hexagonal LiO, potassium incorporated on the lithium sublattice (site 2 of 2), 1 of 16 replaced | HSE06 | calculated largest gap near E_F 4.359 eV | calculated ε(lowest unoccupied) − ε(highest occupied) 4.359 eV [experiment: undoped LiO (P63/mmc): optical gap = 3.0 eV (powder, 295 K, UV/Vis diffuse reflectance)]
LiO2RbZn in I-4m2, sodium incorporated on the lithium sublattice, 1 of 5 replaced | HSE06 | calculated largest gap near E_F 3.724 eV | calculated ε(lowest unoccupied) − ε(highest occupied) 3.724 eV